First-principles data

| Crystal | Symmetry | System | Functional | Remark | Result | lab value |
|---|---|---|---|---|---|---|
| nickel(II) carbonate | R3̄c | - | DFT (PBEsol) | - | calculated bandgap energy 1.46 eV | - |
| Co₂AgPd | P6̄m2 | +1.6% uniaxial deformation along [11̄00] | DFT (PBE) | - | near-Fermi-level density of states (DOS, window half-width ≈ 0.4 eV) 1.129 states/eV per atom; spin polarisation in the vicinity of the Fermi level -73.51 %; maximum atom-resolved spin moment 1.946 Bohr magnetons; strain energy per atom 1.950 meV atom⁻¹; uniaxial stress σ (positive in tension) 2.766 GPa | - |
| TiTa₃Mo₄ | Cmm2 | +0.5% isotropic strain within the (010) plane | PET-OMat-S (machine-learned potential) | - | V/N 16.8 Å3/atom | - |
| SnCSi | Pm | - | DFT (PBE) | - | near-Fermi-level density of states (DOS, window half-width ≈ 0.4 eV) 0.323 states/eV per atom | - |
| zinc-blende GaP | F-43m | -1% uniaxial strain along [110] | DFT (PBEsol) | - | reciprocal of the direction-averaged inverse hole effective mass 0.224 m₀; strain energy per atom 0.883 meV atom⁻¹; uniaxial stress σ (positive in tension) -1.409 GPa | unstrained GaP (cubic, F-43m): hole mass = 0.6 m_e |
| BaSb₂ | P2₁/m | - | PBE+D3(BJ) | - | E_f -0.73 eV per atom | - |
| ordered Hf₀.₅Ti₀.₅S₂ | P3̄m1 | - | hybrid DFT (HSE06) | - | calculated E_g^dir 1.157 eV | - |
| NiFe | Fmmm | -1% uniaxial strain along [100] | DFT (PBEsol) | - | near-Fermi-level density of states (DOS, window half-width ≈ 0.2 eV) 0.883 states/eV per atom; spin polarisation in the vicinity of the Fermi level -45.52 %; maximum atom-resolved spin moment 2.583 Bohr magnetons; strain energy per atom 0.796 meV atom⁻¹; uniaxial stress σ (positive in tension) -2.624 GPa | unstrained Fe0.5Ni0.5 (alloy, Fm-3m): ordered moment = 2.54 μB (single crystal, for Fe, 300 K, disordered, neutron scattering) |
| hexagonal InGaO3 | P63/mmc | +2% biaxial strain in the (0001) plane, other dimensions held | mBJ | - | electron effective mass 0.30 m₀ | - |
| NbWCN | P3m1 | +2.4% biaxial (0001) strain at constant perpendicular cell length | WC | - | near-Fermi-level density of states (DOS, window half-width ≈ 0.4 eV) 0.419 states/eV per atom | - |
| ordered Cd₀.₅Hg₀.₅Te | P3m1 | +0.5% isotropic strain within the (0001) plane | Stillinger-Weber (force field) | - | strain energy per atom 0.397 meV atom⁻¹; direction-averaged in-plane stress σ_ip (positive for tension) 0.382 GPa | - |
| La₂Mn₂O₇ | Fd3̄m | - | DFT (PBEsol) | - | E_f -2.55 eV per atom | - |
| In₃AlP₂As₂ | Cm | -2% isotropic strain within the (001) plane | DFT (PBEsol) | - | unit-cell edge length a 13.47 Å; lattice parameter b 4.080 Å; lattice constant c 7.306 Å; ρ_calc 4.882 g/cm3; average nearest-neighbour interatomic distance 2.465 Å; minimum first-shell coordination distance d_min of In 2.518 Å | - |
| wurtzite indium(III) nitride | P6₃mc | +1% isotropic strain within the (101̄0) plane | PBE+D3 | - | V/N 15.9 Å3/atom | unstrained InN (P63mc): volume = 15.39 Å³/atom (diffraction) |
| MgCdZn2O4 | Amm2 | +1.6% uniaxial strain along [010] | vdW-DF-cx | - | lowest zone-center optical phonon frequency (negative if imaginary) 32.64 cm-1 | - |
| h-boron nitride | P6₃/mmc | +2.4% isotropic strain within the (0001) plane | DFT (LDA) | - | strain energy per atom 34.18 meV atom⁻¹; direction-averaged in-plane stress σ_ip (positive for tension) 25.26 GPa | - |
| CuSnF6 | R-3 | - | revPBE | - | V/N 14.6 Å3/atom | volume = 13.12 Å³/atom (diffraction) |
| ZrHfMo₂Si₄ | Pmm2 | - | optB88-vdW | - | V/N 16.9 Å3/atom | - |
| Mg2ZnO3 | C2/m | -1% biaxial strain in the (001) plane | DFT (PBEsol) | - | ε_s 13.3 | - |
| HfVO₄ | Pc | +1% isotropic strain within the (001) plane | DFT (PBEsol) | - | V/N 10.5 Å3/atom | - |
| Sr₃Ti₂SnO₉ | P4/mmm | -1.6% uniaxial deformation along [001] | DFT (PBEsol) | - | unit-cell edge length a 3.974 Å; lattice constant c 11.65 Å; ρ_calc 5.608 g/cm3; average nearest-neighbour interatomic distance 2.107 Å; minimum first-shell coordination distance d_min of O 1.892 Å; d_max from O to its first coordination shell 2.030 Å | - |
| RhAl₃ | Pm3̄m | - | DFT (PBE) | doubtful | Fermi velocity averaged over the Fermi surface 5.770 10⁵ m/s | - |
| PbCdF₄ | P4/mmm | - | DFT (PBE) | - | calculated E_g^dir 3.551 eV | - |
| Chevrel-phase LiMo₆Se₈ | - | -1.5% isotropic strain within the (0001) plane | DFT (PBEsol) | - | V/N 19.3 Å3/atom | - |